Computed values

- TiIn3 [I4/mmm], neutral In_Ti, 36 atoms per supercell: DFT-HSE06 density of electronic states g(E) within roughly 0.4 eV on either side of the Fermi level 0.363 states/eV per atom
- K2MoO2S2 [C2/c], (001) surface, 12.3 Å film: WC theoretical minimum direct energy gap 2.367 eV
- Sr4HgPb2 [R-3m], (11-20) face, 8.5 Å thick layer: DFT-PBEsol surface energy σ 0.57 J m-2
- Pd8Zn3P2 [Cmmm]: DFT-PBEsol formation energy from the elements -0.46 eV/atom
- Zr2In [P6_3/mmc]: PET-OMAD-S (machine-learned potential) VRH shear modulus G 45.20 GPa, Young's modulus E in the Hill approximation 118.0 GPa, stiffness matrix element C11 169.0 GPa, stiffness matrix element C12 93.51 GPa, stiffness matrix element C13 45.83 GPa, stiffness matrix element C33 199.5 GPa
- La5AgIn4 [P4/mmm], (110) face, 5.2 Å thick layer: DFT-HSE06 theoretical Eg 0.00 eV
- Cs2MnBr6 [Fm-3m]: HISS net magnetic moment μ 0.33 Bohr magnetons per atom
- HgZnSSe [Pm], neutral S_Se (next to 3 Hg and 1 Zn), 32 atoms per supercell: DFT-HSE06 theoretical widest band gap in the vicinity of the Fermi level 1.061 eV, theoretical gap between the highest occupied and lowest unoccupied levels 1.061 eV
- MnVSe3 [Pm], neutral Se vacancy (next to 3 V), 30-atom cell, from the pure elements: PET-OMat-S (machine-learned potential) (remark: doubtful: it includes the strain energy of another functional's geometry) E_form 1.96 eV
- Zr2Ta4C5Si [Pm], neutral C vacancy (site 4 of 5), 24-atom cell, from the pure elements: OFR2 (remark: doubtful: it includes the strain energy of another functional's geometry) E_form 1.78 eV
- TiPtNiZn [I-4m2], (100) face, 3.8 Å thick layer: rMS-RPBEl (remark: doubtful) density of electronic states g(E) within roughly 0.2 eV on either side of the Fermi level 0.418 states/eV per atom
- Fe5Al8 [I-43m], Mo substituting for Al (12-fold site), 1 in 16: SevenNet-0 (machine-learned potential) substitution energy E_sub 0.37 eV
- CsAcSSe [R3m]: DFT-PBEsol (remark: doubtful) harmonic mean of the directional hole effective masses 0.882 m_e
- MgGeO3 ilmenite, (10-11) face, 4.1 Å thick layer: GW (G0W0@r²SCAN) theoretical minimum direct energy gap 6.069 eV; vs experiment: bulk MgGeO3 (Pbca): optical gap 5.68 eV (polycrystal, 295 K, diffuse reflectance)
- NbWAlC [P-3m1], Ge_Al, 1 out of 8: DFT-PBEsol substitution energy E_sub 0.36 eV
- ThSi2-type YSi2 [I41/amd], V substituting for Y, 1 in 10: SCAN+rVV10 (remark: doubtful: it includes the strain energy of another functional's geometry) substitution energy E_sub 3.30 eV